DFT results

| Compound | Space group | Case | Functional | Mean atomic volume [Å³/atom] | experiment |
|---|---|---|---|---|---|
| Sr2YScCu4Zn4 | C2/m, no. 12 | - | PBEsol | 19.9 | - |
| VNi2Si | P21/m | at 15 GPa | PET-OMAD-S (machine-learned potential) | 10.6 | - |
| Mo2C | I4/mcm, no. 140 | - | rev-vdW-DF2 | 11.7 | - |
| CrAu6In | P4/mmm | spins alternating (100) planes | PBEsol | 17.2 | - |
| NdRh6Ge4 | P-6m2 | at 16 GPa | PBEsol | 14.3 | - |
| Sc3CoGa3Ge2 | P-62m, no. 189 | +0.75% uniaxial strain parallel to [1-100] | r²SCAN | 16.7 | - |
| Nb6Mg3Ag | Amm2, no. 38 | - | r²SCAN | 18.9 | - |
| Ga2SSe2 | Immm | - | WC | 20.5 | - |
| 2H-CuAlO2 | P6_3/mmc, no. 194 | - | r²SCAN | 9.9 | volume = 9.99 Å³/atom (diffraction) |
| SnGe11Si2 | R3m | at 6 GPa | MACE-MPA-0 (machine-learned potential) | 22.0 | - |
| U2Cr3Si | P63/mmc | - | MACE-MPA-0 (machine-learned potential) | 15.0 | - |
| SrAg4Sn | F-43m, no. 216 | - | B3LYP | 23.3 | - |
| Hf2V3N5 | P-6m2, no. 187 | - | PBEsol | 9.7 | - |
| La2ScAlO6 | I4/m, no. 87 | - | HSE06 | 11.9 | - |
| EuSi2 | I4_1/amd, no. 141 | - | HSE06 | 21.1 | EuSi2 (P6/mmm): volume = 21.24 Å³/atom (diffraction) |
| RbLaSe2 | R-3m | - | PBEsol+D3 | 32.8 | volume = 33.60 Å³/atom (153 K, diffraction) |